| compound | space group | method | mean atomic volume [Å³ per atom] | observed |
|---|---|---|---|---|
| Cs2AgInCl6 double perovskite | Fm-3m | revPBE | 32.5 | volume 28.68 Å³/atom (213 K, diffraction) |